Cu2WBa [P-3m1] by r2SCAN => cell volume per atom 23.8 A^3/atom
K4MnGa3O12H4 [P-4] by r2SCAN => cell volume per atom 14.0 A^3/atom
ruthenium diselenide [P2_1/m] by r2SCAN+rVV10 => cell volume per atom 20.2 A^3/atom [observed: RuSe2 (Pa-3): volume 17.41 Å³/atom (diffraction)]
ReTaBaNaO6 [P6_3mc] by HSE06 => cell volume per atom 13.0 A^3/atom
VCa2O3 [P-3m1] by r2SCAN+U => cell volume per atom 12.3 A^3/atom
SnMgLa2Te6 [C2/m] by r2SCAN+rVV10 => cell volume per atom 31.6 A^3/atom
Ta3Te5 [C2/m] by r2SCAN+rVV10 => cell volume per atom 25.7 A^3/atom
CuAsF5 [P2_1] by r2SCAN+rVV10 => cell volume per atom 13.5 A^3/atom
AgAl3O5 [C2/m] by r2SCAN => cell volume per atom 10.5 A^3/atom
Nb3Mo2C [Cmcm] by r2SCAN => cell volume per atom 15.0 A^3/atom
Ge3WN4 [P1] by r2SCAN => cell volume per atom 13.4 A^3/atom
Ag2Cu2O2(SeO3) [P-1] by r2SCAN+rVV10 => cell volume per atom 12.7 A^3/atom
Ir2TiO5 [Cc] by HSEsol => cell volume per atom 10.6 A^3/atom
Al7Co2Fe5 [C2/m] by r2SCAN => cell volume per atom 12.2 A^3/atom
RuNbCrSe6 [P-1] by r2SCAN+rVV10 => cell volume per atom 21.1 A^3/atom
TiGeRuO6 [Pc] by r2SCAN => cell volume per atom 10.1 A^3/atom
Ba3Sb2P4 [P4/mmm] by r2SCAN => cell volume per atom 33.8 A^3/atom
Tl4O4C [P2_1/m] by r2SCAN => cell volume per atom 20.6 A^3/atom
Sn2Au2O3 [P-1] by r2SCAN+rVV10 => cell volume per atom 14.7 A^3/atom
Mn3CrBa2P4 [P4_2/mcm] by r2SCAN => cell volume per atom 21.1 A^3/atom
RuAg2F6 [P4_2/mnm] by r2SCAN => cell volume per atom 15.6 A^3/atom
NbPdO4 [Pnna] by r2SCAN => cell volume per atom 12.5 A^3/atom
GeSe3S [Pbcm] by r2SCAN+rVV10 => cell volume per atom 28.4 A^3/atom
MoMgF8 [P-42_1m] by r2SCAN+rVV10 => cell volume per atom 12.6 A^3/atom